YBe2B4O8(BO3) (Pna21): theory against experiment

Volume
- calculated, r2SCAN: 9.72 Å³/atom
- expt.: 9.71 Å³/atom (293 K, diffraction)